Computed values

1. face-centered cubic platinum: GFN1-xTB (tight binding) volume per atom 17.3 Å³ per atom; vs lab value: volume = 15.08 Å³/atom (diffraction)